Simulation summary

| compound | symmetry | case | theory | long-wavelength refractive index (IPA) | zero-frequency birefringence at the independent-particle level | lab value |
|---|---|---|---|---|---|---|
| Ti(SeO3)2 | P21/c | gap: HSE06, wavelength: 589, thickness: 500 | r2SCAN with independent particles and HSE06's gap, at long wavelengths | 2.034 | 0.188 | - |
| Ag2ZnSiSe4 | I-4 | gap: own, wavelength: 589, thickness: 500 | r2SCAN with independent particles and r2SCANh's gap, at long wavelengths | 2.569 | 0.055 | - |
| half-Heusler NbRuSb | F-43m | gap: G0W0, wavelength: 589, thickness: 50 | r2SCAN with independent particles and G0W0's gap, at long wavelengths | 4.51 | 0.000 | - |
| Mn5O8 | C2/m, monoclinic | gap: HSE06, wavelength: 193, thickness: 500 | r2SCAN+U with independent particles and HSE06's gap, at long wavelengths | 2.47 | 0.173 | - |
| barium antimonate (BaSb2O6) | P-31m, trigonal | gap: HSE06, wavelength: 589, thickness: 500 | r2SCAN with independent particles and HSE06's gap, at long wavelengths | 1.78 | 0.029 | - |
| Ag2HgO2 | P4_32_12, tetragonal | gap: HSE06, wavelength: 1550, thickness: 500 | r2SCAN with independent particles and HSE06's gap, at long wavelengths | 2.56 | 0.181 | - |
| pyrochlore Mn2In2O7 | - | gap: G0W0, wavelength: 589, thickness: 30 | r2SCAN+rVV10 with independent particles and G0W0's gap, at long wavelengths | 2.49 | 0.000 | - |
| PbGa2O5 | Cmcm, orthorhombic | gap: HSE06, wavelength: 589, thickness: 500 | r2SCAN with independent particles and HSE06's gap, at long wavelengths | 2.05 | 0.158 | - |
| Na3Mg2SbS6 | C2/m | gap: HSE06, wavelength: 225, thickness: 500 | r2SCAN with independent particles and HSE06's gap, at long wavelengths | 2.28 | 0.112 | - |
| BaSrLuBiO6 | Pc | gap: HSE06, wavelength: 302, thickness: 500 | r2SCAN with independent particles and HSE06's gap, at long wavelengths | 2.05 | 0.011 | - |
| palladium phosphide sulfide (PdPS) | Pbcn, orthorhombic | gap: HSE06, wavelength: 1550, thickness: 500 | r2SCAN with independent particles and HSE06's gap, at long wavelengths | 3.296 | 0.647 | - |
| thorium titanate (ThTi2O6) | C2/c, monoclinic | gap: HSE06, wavelength: 589, thickness: 500 | r2SCAN with independent particles and HSE06's gap, at long wavelengths | 2.181 | 0.126 | - |
| K2PbO3 | Cmc21 | gap: own, wavelength: 589, thickness: 500 | r2SCAN with independent particles and r2SCANh's gap, at long wavelengths | 1.88 | 0.087 | - |
| Rb3Nb(O2)4 | I-42m | gap: HSE06, wavelength: 589, thickness: 500 | r2SCAN with independent particles and HSE06's gap, at long wavelengths | 1.691 | 0.070 | - |
| K3Sc(BO3)2 | P-3m1 | gap: own, wavelength: 589, thickness: 500 | r2SCAN with independent particles and r2SCAN0's gap, at long wavelengths | 1.611 | 0.043 | - |
| Ca4Mg3H14 | P-62m, hexagonal | gap: G0W0, wavelength: 589, thickness: 500 | r2SCAN with independent particles and G0W0's gap, at long wavelengths | 1.84 | 0.045 | - |
| hexagonal zinc metatitanate | - | gap: HSE06, wavelength: 589, thickness: 500 | r2SCAN with independent particles and HSE06's gap, at long wavelengths | 2.19 | 0.142 | - |
| palmierite-type strontium phosphate | - | gap: HSE06, wavelength: 589, thickness: 500 | r2SCAN with independent particles and HSE06's gap, at long wavelengths | 1.706 | 0.005 | - |
| AlGeO3 | P-31m, trigonal | gap: HSE06, wavelength: 171, thickness: 500 | r2SCAN with independent particles and HSE06's gap, at long wavelengths | 1.78 | 0.042 | - |
| chalcostibite copper antimony disulfide | - | gap: G0W0, wavelength: 589, thickness: 30 | r2SCAN+rVV10 with independent particles and G0W0's gap, at long wavelengths | 3.55 | 0.156 | - |
| CuFeO3 | C2/m, monoclinic | gap: HSE06, wavelength: 193, thickness: 500 | r2SCAN+U with independent particles and HSE06's gap, at long wavelengths | 3.03 | 0.892 | - |
| cesium hexachlororhenate (Cs2ReCl6) | Fm-3m, cubic | gap: HSE06, wavelength: 589, thickness: 500 | r2SCAN+rVV10 with independent particles and HSE06's gap, at long wavelengths | 1.84 | 0.005 | - |
| Ba3Ta2O8 | R-3m | gap: HSE06, wavelength: 420, thickness: 500 | r2SCAN with independent particles and HSE06's gap, at long wavelengths | 1.878 | 0.020 | - |
| LaBN2 | P-1, triclinic | gap: HSE06, wavelength: 589, thickness: 500 | r2SCAN with independent particles and HSE06's gap, at long wavelengths | 2.40 | 0.148 | - |
| Gd2Mo4O15 | P2_1/c, monoclinic | gap: own, wavelength: 589, thickness: 30 | r2SCAN+U with independent particles and r2SCAN+U's gap, at long wavelengths | 2.09 | 0.066 | - |
| wurtzite-derived Mg2SbN3 | Cmc2_1, orthorhombic | gap: HSE06, wavelength: 775, thickness: 500 | r2SCAN with independent particles and HSE06's gap, at long wavelengths | 2.178 | 0.045 | - |
| alpha-MnMoO4-type chromium vanadate | - | gap: own, wavelength: 400, thickness: 500 | r2SCAN+U with independent particles and r2SCAN+U's gap, at long wavelengths | 2.43 | 0.146 | - |
| Ag2Ta4O11 | R-3c, rhombohedral | gap: own, wavelength: 589, thickness: 500 | r2SCAN with independent particles and r2SCANh's gap, at long wavelengths | 2.24 | 0.085 | - |
| rock-salt CaO | Fm-3m | gap: G0W0, wavelength: 589, thickness: 500 | r2SCAN with independent particles and G0W0's gap, at long wavelengths | 1.76 | 0.000 | refractive index = 1.837 (at 600 nm) |
| antiperovskite Sr3SbN | Pm-3m | gap: G0W0, wavelength: 193, thickness: 500 | r2SCAN with independent particles and G0W0's gap, at long wavelengths | 2.70 | 0.000 | - |
| CaHf(BO3)2 | R-3 | gap: HSE06, wavelength: 589, thickness: 500 | r2SCAN with independent particles and HSE06's gap, at long wavelengths | 1.75 | 0.066 | - |
| Al2Si2O7 | C2/c | gap: G0W0, wavelength: 308, thickness: 500 | r2SCAN with independent particles and G0W0's gap, at long wavelengths | 1.56 | 0.013 | Al2Si2O7 (high-pressure phase): refractive index = 1.757 (at 589 nm, mean index, synthesised above about 100 kbar, possible OH content) |